When α-Sc is calculated with BEEF-vdW, the spin moment per Sc atom is 0.31 Bohr magnetons.
When low-temperature GeS$_2$ (Fdd2) is calculated with PBE (remark: it relaxed far from the starting structure), the cell volume per atom is 29.6 Å³/atom. Measurements on GeS2 (Fdd2) find a volume of 24.82 Å³/atom (diffraction).
We ran G0W0 from PBE on potassium red bronze (KMo$_3$O$_9$) (at the r2SCAN geometry) and found that its computed E$_g$ (direct) is 1.38 eV.
When La$_2$O$_2$Te (I4/mmm) is calculated with r2SCAN, the cell volume per atom is 22.4 Å³/atom. As measured, it has a volume of 22.13 Å³/atom (diffraction).